- cubic Y2BiAlO6 [#225]: PBE cell volume per atom 14 A^3/atom
- hexagonal InCuSc2O4 [#187]: PBE ρ 4.946 g/cc, average nearest-neighbor distance 2.043 Å, cell length a 3.218 Å, c lattice constant 12.44 Å, ⟨d⟩ from the Sc site to its 6 NNs 2.132 Å
- trigonal Ga7AlN8 [#156]: GFN1-xTB (tight binding) cell volume per atom 13 A^3/atom
- trigonal FeMoPBi [#156]: LDA electronic DOS g(E_F) 0.640 states/eV per atom, avg. Fermi velocity v_F 2.381 10⁵ m/s, largest on-site spin moment 0.000 Bohr magnetons
- rhombohedral GaS [#160]: LDA (remark: doubtful: it includes the strain energy of another functional's geometry) ΔE_f -0.7 eV per atom; vs observed: GaS (P63/mmc): formation enthalpy -46.4 kcal/mol (298 K, combustion calorimetry)
- tetragonal KMgYN2 [#115], under 4 GPa pressure: LDA computed bandgap energy 1.4 eV
- rhombohedral Al2PAs [#160], (0001) biaxial strain, ε = -3%: PBEsol lowest optical-branch frequency at the BZ center (negative for an imaginary mode) 80.14 cm-1, one-third of the trace of the high-frequency dielectric tensor 8.856
- tetragonal K2BrI [#123]: RPBE C11 29.59 GPa, C12 0.95 GPa, C13 1.33 GPa, C33 29.05 GPa, C44 -0.53 GPa
- SnSiO4 [I41/a]: PBEsol CBM effective mass 0.27 mₑ
- rhombohedral In5P3As2 [#160], +1.5% uniaxial deformation along [0001], cell otherwise fixed: GFN1-xTB (tight binding) ΔE vs. the undeformed cell 1.872 meV/atom, uniaxial stress (tension positive) 1.472 GPa
- trigonal YBr [#164], same cell size and shape as YI: LDA+SOC electronic density of states near the Fermi level (within about 0.2 eV) 1.574 states/eV per atom, avg. Fermi velocity v_F 1.713 10⁵ m/s
- tetragonal SnGeO4 [#113], shear strain of +4.5% between the [001] and [110] directions: HSE06@PBE computed bandgap energy 2.8 eV
- rhombohedral Zn2ZrTiO6 [#146]: PBE computed minimum direct band gap 3.289 eV
- MoSe2, freestanding sheet: PBE electron work function 5.1 eV
- tetragonal RuPd [#123]: PBE ρ 11.89 g/cc, average nearest-neighbor distance 2.708 Å, cell length a 2.708 Å, c lattice constant 3.951 Å, ⟨d⟩ from the Ru site to its 12 NNs 2.737 Å
- orthorhombic NbW [#65]: r2SCAN cell volume per atom 17 A^3/atom
- rhombohedral SnCd4SeTe4 [#160], same cell size and shape as SnGe4SeTe4: rev-vdW-DF2 electronic density of states near the Fermi level (within about 0.2 eV) 0.229 states/eV per atom
- MoNbCN [R3m], at 6 GPa: MACE-MPA-0 (machine-learned potential) cell volume per atom 10 A^3/atom
- TlPbI3 [Pm-3m]: revPBE bulk modulus 13 GPa
- monoclinic LaCu2InO4 [#12], (001) biaxial strain, ε = -2%: PBE computed minimum direct band gap 1.370 eV
- Sc3BN4 [P21/m]: rev-vdW-DF2 (remark: doubtful: it includes the strain energy of another functional's geometry) ΔE_f -1.6 eV per atom
- orthorhombic Cd2MnSeTe2 [#44], (001) biaxial strain, ε = -3%: HSE06 net spin moment 0.8 μB/atom
- orthorhombic CaMgSi [#62], (001) biaxial strain, ε = -1.5%: PET-MAD-S 1.6 (machine-learned potential) ΔE vs. the undeformed cell 3.671 meV/atom, mean in-plane stress σ_∥ (positive = tensile) -1.756 GPa
- orthorhombic VPtNi [#47], under biaxial strain of +3% in the (001) plane, other dimensions fixed: r2SCAN electronic density of states near the Fermi level (within about 0.2 eV) 0.847 states/eV per atom
- cubic Sr2CdReO6 [#225]: SevenNet-l3i5 (machine-learned potential) Voigt–Reuss–Hill shear modulus 17.45 GPa, polycrystalline Young's modulus (Hill) 50.04 GPa, C11 206.2 GPa, C12 86.34 GPa, C44 5.01 GPa, polycrystalline Poisson's ratio ν (Hill average) 0.434
- monoclinic TeSe5 [#5]: PBE (remark: without LO-TO splitting) highest Γ-point phonon frequency 223 cm-1
- Sc2AlN3 [P-3m1], -1.2% uniaxial strain along [0001]: GLLB-SC CBM effective mass 0.38 mₑ
- monoclinic PtPdNi2Si4 [#6]: PBEsol electronic density of states near the Fermi level (within about 0.2 eV) 0.253 states/eV per atom
- Mo: LDA bulk modulus 293 GPa; vs observed: bulk modulus 272 GPa (body-centred cubic, XRD in diamond-anvil cell)
- triclinic MnZrSiO5 [#2]: PBE+U largest on-site spin moment 4.620 Bohr magnetons
- rhombohedral InAlPAs [#160], (0001) biaxial strain, ε = +2%: GFN1-xTB (tight binding) ΔE vs. the undeformed cell 6.632 meV/atom, mean in-plane stress σ_∥ (positive = tensile) 2.206 GPa
- orthorhombic MoSb2 [#58], (001) biaxial strain, ε = -1.6%: PET-OMat-S (machine-learned potential) cell volume per atom 24 A^3/atom